C-type Lu2O3 by r²SCAN => shear modulus (isotropic average) 74.2 GPa, tensile modulus (isotropic) 192 GPa, isotropic Poisson's ratio 0.294, stiffness matrix element C11 239 GPa, stiffness matrix element C12 114 GPa, stiffness matrix element C13 114 GPa; vs expt.: shear modulus = 69.31 GPa (Mn2O3 type, polycrystal, 293 K, 96% dense, resonance), Young's modulus = 204 GPa, Poisson's ratio = 0.287 (polycrystal, 95.7% dense, 293 K, sonic resonance)
KB3O5 [P21/c] by HSE => atomic volume 12.3 Å^3/atom
spinel HgCr2S4 by vdW-DF2 => ΔH_f -0.63 eV atom⁻¹
C15 LuRh2 [Fd-3m] by DFT-LDA => lattice constant a 7.304 Å; vs expt.: a = 7.355 Å (diffraction)
iron pyrite (FeS2) by LAK (remark: in its own antiferromagnetic order) => net spin moment 0.00 Bohr magnetons per atom
CaMg2Bi2 [#164] by HSE => computed E_g (direct) 1.03 eV
FeOCl [Pmmn] by r2SCANh => spin magnetic moment of Fe 3.88 Bohr magnetons
Be [#194] by RPBE => bulk modulus B_0 119 GPa; vs expt.: bulk modulus = 114.3 GPa (hexagonal, single crystal, 300 K, Reuss value from single-crystal elastic constants)
chalcopyrite AgGaSe2 [#122] by r2SCAN+rVV10 => shear modulus (isotropic average) 14.9 GPa, tensile modulus (isotropic) 41.3 GPa, isotropic Poisson's ratio 0.386, stiffness matrix element C11 78.9 GPa, stiffness matrix element C12 52.4 GPa, stiffness matrix element C13 53.0 GPa; vs expt.: C11 = 80.1 GPa (inelastic neutron scattering), C12 = 51.6 GPa (inelastic neutron scattering), C13 = 52.6 GPa (inelastic neutron scattering)
WTe2 [Pmn21] by r²SCAN (remark: the same as without the splitting, since it is a metal in r²SCAN) => highest zone-centre mode frequency (LO/TO splitting included) 240 cm-1
hexagonal CdS by HSE => ΔH_f -0.77 eV atom⁻¹; vs expt.: formation enthalpy = -34.6 kcal/mol (291 K)
FeB-type MnB by revTPSS => ΔH_f -0.58 eV atom⁻¹; vs expt.: formation enthalpy = -75.3 kJ/mol (298 K)